DFT results

According to GFN1-xTB (tight binding), ZrPt2Se6 (P-3m1) (remark: doubtful: it relaxed to a cell whose proportions differ from the given one's by over 8%) has a density of states within about 0.2 eV of the Fermi energy of 0.816 states/eV per atom. According to MACE-MPA-0+D3(BJ) (machine-learned potential), HgZnSeTe (R3m) has an E_f of -0.27 eV atom⁻¹. According to SevenNet-0 (machine-learned potential), monoclinic BiBa₂SbS₆ (C2/m) (+1.5% [100] uniaxial strain) has a strain energy Es of 0.741 meV per atom and a uniaxial tensile stress (negative in compression) of 0.581 GPa. According to DFT-LDA, hexagonal NbVSe₄ (P6̄m2) (at the lattice parameters of VNbS₄) has a total magnetic moment per atom of 0.09 Bohr magnetons per atom. At the SevenNet-0 (machine-learned potential) level, orthorhombic lead hafnate (Amm2) shows a volume of 14.6 A^3/atom. In the lab, PbHfO3 (Pbam) shows a volume of 14.10 Å³/atom (100 K, diffraction). According to DFT-LDA, WVS2Se2 (P-6m2) has a total magnetic moment per atom of 0.00 Bohr magnetons per atom. At the DFT (PBEsol) level, trigonal ordered Cd₀.₅Hg₀.₅Se (P3m1) (-4.5% isotropic strain within the (112̄0) plane) shows a lowest optical-branch frequency at the BZ center (negative for an imaginary mode) of 23.50 cm⁻¹. According to DFT (PBEsol), tetragonal OsK₂I₅Br (I4mm) has a density of states within about 0.2 eV of the Fermi energy of 0.584 states/eV per atom, a near-EF spin polarization of -96.91 % and a maximum site-projected spin moment of 1.388 μ_B.